Simulation summary

* Cd<sub>6</sub>S<sub>5</sub>Se in P31m: r²SCAN50 calculated electronic band gap 4.45 eV
* ordered CsPbICl<sub>1.5</sub>Br<sub>0.5</sub> in Amm2, [100]–[001] shear strain: +1.8%: HSE (remark: without LO-TO splitting) highest-frequency Γ mode without LO–TO splitting 213 cm⁻¹
* NaGaGeS4 in I-4: r²SCAN ε<sub>s</sub> 7.5
* K4LiI5 in R-3m: r²SCAN+SOC (remark: doubtful: it includes the strain energy of another functional's geometry) E<sub>form</sub> -1.72 eV per atom
* ordered BaS<sub>0.2</sub>Se<sub>0.8</sub> in Immm: PBEsol+D3(BJ) hole eff. mass (directional harmonic avg.) 0.466 m_e
* B<sub>3</sub>N<sub>2</sub>As in I-4m2, -2.4% [001] uniaxial strain: GGA-PBEsol mean atomic volume 8.0 Å3/atom
* CdBe4S2Se3 in Imm2, +3% uniaxial strain along [010]: PET-OMat-S (machine-learned potential) mean atomic volume 18.5 Å3/atom
* iron cobalt silicide FeCoSi<sub>2</sub> in P4/mmm: MACE-MPA-0 (machine-learned potential) B<sub>0</sub> 333 GPa
* yttrium indium copper telluride YInCu<sub>2</sub>Te<sub>4</sub> in P2/m: optPBE-vdW E<sub>form</sub> -0.49 eV per atom
* BeCd<sub>3</sub>Se<sub>2</sub>Te<sub>2</sub> in Pmm2: GGA-PBEsol (remark: doubtful) average high-frequency dielectric constant 8.242, mean long-wavelength refractive index 2.871
* layered perovskite strontium orthotitanate, [001]–[110] shear strain: +1.5%: GGA-PBEsol strain-induced change in total energy 0.662 meV atom⁻¹, shear stress τ 1.046 GPa
* cerium iridium cobalt oxide CeIrCoO<sub>6</sub> in P312: r²SCAN electronic density of states near the Fermi level (within about 0.2 eV) 0.575 states/eV per atom, spin polarization P close to the Fermi level -99.67 %, largest local magnetic moment (spin contribution) 0.723 μB
* Mg-Ti-Ni compound MgTiNi<sub>4</sub> in F-43m: LAK mean atomic volume 12.9 Å3/atom
* 2H delafossite silver aluminate, (0001) plane strained biaxially by +1%: GGA-PBEsol strain-induced change in total energy 2.192 meV atom⁻¹, average in-plane stress (σ<sub>xx</sub> + σ<sub>yy</sub>)/2 (tensile > 0) 3.492 GPa
* Be2Zn3CdSe3STe2 in P1: r²SCAN average high-frequency dielectric constant 6.561, mean long-wavelength refractive index 2.561
* Nb-Ru-Cu compound NbRu<sub>2</sub>Cu in P4/mmm: PET-OMat-S (machine-learned potential) mean atomic volume 14.3 Å3/atom
* lithium magnesium antimonide LiMgSb in P6<sub>3</sub>mc: r²SCAN hole eff. mass (directional harmonic avg.) 0.309 m_e
* cobalt monophosphide in Pnma: r²SCAN+rVV10 mean atomic volume 11.2 Å3/atom; vs expt.: volume = 11.66 Å³/atom (diffraction)
* Cr-Ag compound CrAg<sub>8</sub> in I4/mmm: GGA-PBEsol mean atomic volume 16.5 Å3/atom
* lanthanum platinum silicide LaPt<sub>2</sub>Si in R-3m: PET-OMAD-S (machine-learned potential) (remark: without LO-TO splitting) highest-frequency Γ mode without LO–TO splitting 309 cm⁻¹
* Ti2In in P63/mmc: HSE electronic density of states near the Fermi level (within about 0.2 eV) 0.621 states/eV per atom
* scandium rhodium boride ScRh<sub>3</sub>B<sub>2</sub> in P6/mmm: HSE electronic density of states near the Fermi level (within about 0.2 eV) 0.283 states/eV per atom, Voigt–Reuss–Hill shear modulus 118.5 GPa, Young's modulus (Voigt–Reuss–Hill average) 305.6 GPa, C<sub>11</sub> 397.6 GPa, C<sub>12</sub> 143.9 GPa, C<sub>13</sub> 183.1 GPa
* AlIn<sub>3</sub>N<sub>2</sub>PAs in P1: M08-SO calculated electronic band gap 2.81 eV
* Ba2Lu2O5 in P4/mmm: SCAN+rVV10 hole eff. mass (directional harmonic avg.) 1.501 m_e